Simulation summary

With r2SCAN, we obtain for Cs2NaCoC6N6 (Fm-3m, no. 225) (under biaxial strain of +1.2% in the (001) plane) (remark: doubtful) a harmonic average of the effective mass of holes over crystal directions of 4.734 m_0.
Calculations on CdLi5 (P-62m, no. 189) with r2SCAN yield a calculated band gap Eg of 0.00 eV.
With rev-vdW-DF2, we obtain for NbSnSe4 (C2/m) (on the lattice of NbSnS4) a calculated band gap Eg of 0.00 eV.
With HSE06, we obtain for Rh8Cu (I4/mmm) an electronic density of states near the Fermi level (within about 0.2 eV) of 0.998 states/eV per atom.
Calculations on As8S9 (R-3m, no. 166) with r2SCAN+D3(BJ) yield an atomic volume of 20.6 A^3/atom. Experimentally, As8S9 (P2/c) has a volume of 24.85 Å³/atom (diffraction).
Calculations on SrNb2O5 (Cmmm, no. 65) with PBEsol+DMFT yield a largest local d moment surviving at long times in the paramagnet of 0.056 Bohr magnetons, a maximum instantaneous local moment of a d shell of 1.450 Bohr magnetons and a mass enhancement factor of 1.107.
With PBEsol, we obtain for AgCu (P4/mmm, no. 123) a unit-cell edge length a of 2.782 Å, a cell parameter along the c axis of 3.631 Å, a ρ_calc of 10.13 g cm⁻³ and a ⟨dNN⟩ of 2.677 Å. Experimentally, AgCu (amorphous) has a density of 9.75 g/cm³ (metallic glass).
Calculations on Bi4S3Te3 (R3m, no. 160) with rev-vdW-DF2 yield an atomic volume of 30.1 A^3/atom.